Computed values

| Formula | Space group | System | Method | Remark | Result | experimental value |
|---|---|---|---|---|---|---|
| Sc2GeO | P6_3/mmc | - | HSE06 hybrid DFT | - | single-crystal elastic constant C33 248.3 GPa; single-crystal elastic constant C44 94.88 GPa; νH 0.236; polycrystalline longitudinal elastic wave velocity vl 6.900 km s⁻¹; shear sound speed (polycrystalline) 4.053 km s⁻¹; Debye temperature from elastic constants 543.6 K | - |
| CdHgBe2Te4 | P3m1 | - | DFT (PBEsol) | - | atomic volume 27.9 A^3/atom | - |
| TaWTi2C4 | R3m | - | r2SCAN+SOC | - | atomic volume 10.4 A^3/atom | - |
| LiMgSeCl | R3m | - | r2SCAN meta-GGA | - | unit cell dimension a 4.127 Å; unit-cell parameter c 19.59 Å; ρ 2.511 g cm⁻³; average nearest-neighbour interatomic distance 2.480 Å | - |
| CaPb3F8 | Pm-3m | - | DFT (PBEsol) | - | relative permittivity εr (electronic contribution, averaged over directions) 3.167; mean long-wavelength refractive index 1.780; birefringence n∥ − n⊥ relative to the optic axis 0.000 | - |
| CaRhAl4Si2 | P4/mmm | - | PET-OMat-S (machine-learned potential) | - | Hill-averaged shear modulus GH 43.38 GPa; VRH-averaged elastic modulus E 111.7 GPa; single-crystal elastic constant C11 137.7 GPa; single-crystal elastic constant C12 53.17 GPa; single-crystal elastic constant C13 63.88 GPa; single-crystal elastic constant C33 153.2 GPa | - |
| W2MoSi | Ama2 | - | r2SCAN meta-GGA | - | ρ(300 K) 14.0 μΩ·cm | - |
| HfS3 (hafnium trisulphide) | P2_1/m | [100] axis strained uniaxially by +2% | HSE06+D3 | without LO-TO splitting | top zone-centre optical mode 554 cm^-1 | unstrained HfS3 (monoclinic P2_1/m, P21/m): highest zone-centre phonon = 524 cm⁻¹ (single crystal, 300 K, Raman) |
| Ba4PbO5 | I4 | biaxially strained by +3% in the (001) plane, cell otherwise fixed | HISS+SOC | - | computed lowest direct bandgap 4.056 eV | - |
| BaZrN2 | P4/nmm | - | DFT-LDA | - | computed E_gap 0.88 eV | band gap = 1.97 eV (polycrystal, optical absorption edge) |
| Hf2RhAu3 | P4mm | - | HISS | - | atomic volume 17.7 A^3/atom | - |
| TiAlC2 | P-6m2 | - | HSE06 hybrid DFT | - | computed E_gap 0.00 eV | - |
| HfGa7 | Fm-3m | - | OFR2 | - | atomic volume 17.0 A^3/atom | - |
| In4GaP4As | I-4m2 | under an applied pressure of 2 GPa | HSE06 hybrid DFT | - | computed E_gap 1.40 eV | - |
| Ba2YO3F | P4/nmm | - | HSE06 hybrid DFT | - | average electron effective mass 0.69 mₑ | - |
| Ba2HFI2 | P-4m2 | -0.8% uniaxial strain along [110] | optPBE-vdW | - | computed E_gap 3.70 eV | - |
| ZrNiGe2 | P4/nmm | - | r2SCAN meta-GGA | - | heat of formation -0.59 eV/atom | - |
| LiTiNO | Pmmn | - | TPSSh | - | computed E_gap 1.90 eV | - |
| La3LuS4TeSe | P1 | - | PET-OMAD-S (machine-learned potential) | - | shear sound speed (polycrystalline) 1.639 km s⁻¹; Debye temperature from elastic constants 173.1 K | - |
| ordered InP0.75Sb0.25 | Pmm2 | - | DFT (PBEsol) | - | atomic volume 27.5 A^3/atom | - |
| InGaSSe | R3m | - | vdW-DF3-opt1 | - | frequency of the lowest Γ-point optical mode (negative values denote imaginary frequencies) 52.19 cm^-1 | - |
| Cu2ZnPd | Fm-3m | - | r2SCAN meta-GGA | - | ρ 9.616 g cm⁻³; average nearest-neighbour interatomic distance 2.559 Å; unit cell dimension a 5.910 Å; mean separation ⟨d⟩ between zinc and its 8 closest neighbors 2.559 Å; mean separation ⟨d⟩ between palladium and its 8 closest neighbors 2.559 Å | - |
| Ga3As2Sb | P31m | - | DFT (PBEsol) | - | atomic volume 24.6 A^3/atom | - |
| Mg2ZrLi | P4/mmm | - | DFT (PBEsol) | - | bulk modulus B 38 GPa | - |